Calculated properties

formula  symmetry  system  functional  result  measured
CsLaIn2Br6  R3  neutral La-on-In antisite (site 1 of 2), 40-atom simulation cell  RS-DDH  calculated maximum bandgap in the neighbourhood of the Fermi energy 2.956 eV; calculated HOMO-LUMO gap 1.424 eV  -
MgAg2In  Fm-3m  (110) surface, 9.4 Å film  MS-B86bl  calculated energy band gap 0.00 eV  -
CaCuO2(110) surface  Cmmm  18.9 Å slab  PBEsol  E_vac − E_F 5.80 eV  -
MgZn2O3  Amm2  -  HSE06  calculated maximum bandgap in the neighbourhood of the Fermi energy 2.791 eV; calculated HOMO-LUMO gap 2.791 eV  MgZn2O3 (alloy, P63mc): band gap 3.99 eV (film, optical transmission)
Sc2ZrN3(10-10) surface  P-3m1  5.5 Å slab  r²SCAN+SOC  density of states N(E) averaged over approximately E_F ± 0.2 eV 0.252 states/eV per atom  -
LaRhGa  P4/nmm  Pb substituting for Ga, on 1 of 8 sublattice sites  PBEsol  substitution energy E_sub 0.77 eV  -
WMo2Co2  I4mm  (110) surface, 4.4 Å film  HSE12  calculated energy band gap 0.00 eV  -
Ca3Ga2Ge2  Immm  (010) surface, 6.7 Å film  r2SCAN  E_vac − E_F 3.60 eV  -